Simulation summary

When FeCo2PtNi4 in Pmmm is calculated with DFT-r2SCAN, the polycrystalline longitudinal elastic wave velocity vl is 5.489 km s⁻¹, the vt (polycrystal) is 2.821 km s⁻¹ and the Debye temperature from elastic wave velocities is 417.3 K.
We ran PET-OMAD-S+D3(BJ) (machine-learned potential) on BeCd6Te7 in R3 and found that its ΔEf is -0.3 eV per atom.
We ran DFT-PBEsol on Ta11Cr in Cmmm and found that its density of states within about 0.4 eV of the Fermi energy is 1.253 states/eV per atom.
We ran DFT-PBEsol on Ni2BiSbO8 in Immm (lattice parameters set to Fe2BiSbO8 values) and found that its density of states within about 0.4 eV of the Fermi energy is 0.405 states/eV per atom and its spin polarisation in the vicinity of the Fermi level is -3.46 %.
We ran DFT-PBEsol on B20 RuGe (ε = +1.5% along [001], all other strain components zero) and found that its E_strain is 2.217 meV/atom and its applied uniaxial stress (σ > 0 for tension) is 3.800 GPa.
We ran DD-r2SCANH on C14H8S2 in P21/c and found that its computed bandgap energy is 4.5 eV. Measurements on it find an optical gap of 3.25 eV (powder, absorption edge in diffuse reflectance).
We ran DFT-r2SCAN on ZrVSb in I4/mmm and found that its cell length a is 4.027 angstrom, its length of lattice vector c is 14.43 angstrom, its crystal density is 7.489 g/cm^3 and its average nearest-neighbor distance is 2.800 angstrom.
We ran PET-OMAD-S+D3(BJ) (machine-learned potential) on SnPtSSe3 in Cm (remark: doubtful: it relaxed to a cell whose proportions differ from the given one's by over 8%) and found that its lowest Γ-point phonon frequency excluding acoustic modes (imaginary reported as negative) is 81.62 cm⁻¹.
When ordered CuBS1.5Se0.5 in Pc is calculated with sX-LDA, the computed minimum direct band gap is 2.493 eV and the median optical transition energy E_med is 6.560 eV.
When ordered Si0.5Ge0.5 in Pmma is calculated with BLYP, the mean atomic volume is 23 Å³/atom.
When Lu4Co2NiZn in R-3m is calculated with DFT-PBEsol, the mean atomic volume is 17 Å³/atom.
When C6H4F4Br2P2 in P-1 is calculated with PET-OMAD-S+D3(BJ) (machine-learned potential), the mean atomic volume is 15 Å³/atom.